DFT results

Compound & Symmetry & Case & lab value & Method & Remark & Result \\
\hline
intermetallic MnCu4In & F-43m & - & MnCu4In (P63mc): ordered moment 4.5 μB (for Mn, at 22 K, by neutron diffraction) & LDA & - & DOS within ~0.2 eV of EF 0.315 states/eV per atom; spin polarization near the Fermi level 38.28 %; largest local spin magnetic moment μ_spin 3.701 μ_B \\
Hg4STe3 & R3m & - & - & PET-OMAD-S (machine-learned potential) & - & enthalpy of formation -0.12 eV per atom \\
intermetallic SrCaRh2Zn & Imm2 & - & - & MS-PBEl & - & enthalpy of formation -0.29 eV per atom \\
potassium magnesium antimonide KMg4Sb3 & P4/mmm & - & - & PBEsol & - & electron band mass 0.39 m₀ \\
AlB4P5 & R3m & - & - & HSE06 & doubtful & computed minimum vertical band gap 2.027 eV \\
Ge5Si2C & P3m1 & uniaxial strain ε = +0.75% along [11-20] & - & HISS & - & DOS within ~0.2 eV of EF 0.028 states/eV per atom; energy difference ΔE with respect to the unstrained lattice 0.537 meV per atom; σ (uniaxial, tension positive) 1.227 GPa \\
intermetallic SrMg3Pd2 & P6/mmm & - & - & r2SCAN & - & enthalpy of formation -0.50 eV per atom \\
Tl4I3Cl & Cm & - & - & r2SCAN+rVV10 & - & enthalpy of formation -0.97 eV per atom \\